DFT results

## Al2La (No. 131)
r2SCAN results
volume: 25.7 Å3/atom

## SnNb2O7 (Cmmm)
r2SCAN+rVV10 results
volume: 13.1 Å3/atom

## CMo2Nb3 (No. 11)
r2SCAN results
volume: 15.2 Å3/atom

## C2O5Zr (No. 15)
r2SCAN+rVV10 results
volume: 13.9 Å3/atom

## Zr3O2 (Imm2)
r2SCAN results
volume: 15.0 Å3/atom

## BH4Hg (No. 136)
r2SCAN+rVV10 results
volume: 11.8 Å3/atom

## P4S10 (P63mc)
r2SCAN+rVV10 results
volume: 27.8 Å3/atom

## rock-salt CTh
PBEsol results
volume: 18.6 Å3/atom

## Pt2Se (No. 129)
r2SCAN+rVV10 results
volume: 17.7 Å3/atom

## Al4LaRhSi2Y (No. 38)
r2SCAN results
volume: 20.5 Å3/atom

## FeS (No. 119)
r2SCAN+rVV10 results
volume: 18.5 Å3/atom
experiment: FeS (P-62c): volume = 15.10 Å³/atom (diffraction)

## Ba2HfIrO6 (No. 65)
r2SCAN results
volume: 14.0 Å3/atom

## ordered Ta0.6Nb0.4Ir3 (No. 166)
r2SCAN results
volume: 14.8 Å3/atom

## BiMnO6Te (No. 14)
r2SCAN+U results
volume: 13.1 Å3/atom

## CMnZr3 (No. 129)
r2SCAN results
volume: 17.7 Å3/atom

## Al5Be20Mn3Ni2 (No. 119)
r2SCAN results
volume: 9.2 Å3/atom